DFT results

KTlCl4 (I41/a), +4.5% biaxial strain in (100), no Poisson relaxation by hybrid DFT (HSE06) -> calculated minimum direct band gap 3.892 eV, total energy per atom referenced to zero strain 6.774 meV atom⁻¹, ⟨σ∥⟩ (tension positive) 0.733 GPa
Fe2P2O7 (iron(II) diphosphate) (P21/c) by DFT-PBEsol -> mean atomic volume 10.8 Å3/atom; vs experimental value: volume = 10.37 Å³/atom (296 K, diffraction)
Ca2CN2H2 (P-3m1), using the Sr2CN2H2 cell parameters by DFT-PBEsol -> calculated minimum direct band gap 3.436 eV
CuAu-ordered Ga2PAs, -1% isotropic strain within the (001) plane by DFT (LDA) -> total energy per atom referenced to zero strain 1.776 meV atom⁻¹, ⟨σ∥⟩ (tension positive) -1.376 GPa
Mg2V2O7 (magnesium pyrovanadate) (P-1), -1% [010] uniaxial strain by HISS (remark: doubtful: the cell isn't fully relaxed) -> calculated minimum direct band gap 5.379 eV, hole conductivity effective mass (directional harmonic mean) 2.854 m_0, total energy per atom referenced to zero strain 0.457 meV atom⁻¹, uniaxial stress σ (positive in tension) -1.097 GPa
SiC2N4 (Pn-3m), +3.6% isotropic strain within the (111) plane by G0W0+BSE (remark: doubtful: the result may have an error that comes from the set-up or the analysis) -> median optical transition energy 8.170 eV
Cu2MgCl4 (Ama2) by DFT-PBEsol -> mean atomic volume 21.6 Å3/atom
AgNCO (P21/m), at a pressure of 3 GPa by GLLB-SC -> CBM effective mass 1.40 m_0
Sn4SSeTe2 (C2/m), using the Pb4SSeTe2 cell parameters by DFT (r2SCAN) (remark: doubtful: the gap is so narrow that the bands may be crossed or inverted) -> calculated minimum direct band gap 0.134 eV
ScNbMnFe (P-43m) by MACE-MPA-0 (machine-learned potential) -> mean atomic volume 15.1 Å3/atom
Sc2CoGaGe (C2/m), -3% uniaxial strain along [100] by DFT (r2SCAN) -> mean atomic volume 16.8 Å3/atom
CdHgZn2Te4 (Cm), +1% isotropic strain within the (001) plane by Stillinger-Weber (force field) -> mean atomic volume 31.3 Å3/atom
TiCrAs2 (Pmc21), using the TiMoAs2 cell parameters by DFT (r2SCAN) -> density of states N(E) averaged over approximately EF ± 0.2 eV 0.572 states/eV per atom
Ru3Pt (I4/mmm), using the Co3Pt cell parameters by DFT (r2SCAN) -> density of states N(E) averaged over approximately EF ± 0.2 eV 0.745 states/eV per atom
Ag2FeCuP2O8 (P-4) by DFT-PBEsol -> calculated energy gap 0.00 eV
NiIn5 (I4/mcm), -1.5% isotropic strain within the (001) plane by N12 -> density of states N(E) averaged over approximately EF ± 0.4 eV 0.381 states/eV per atom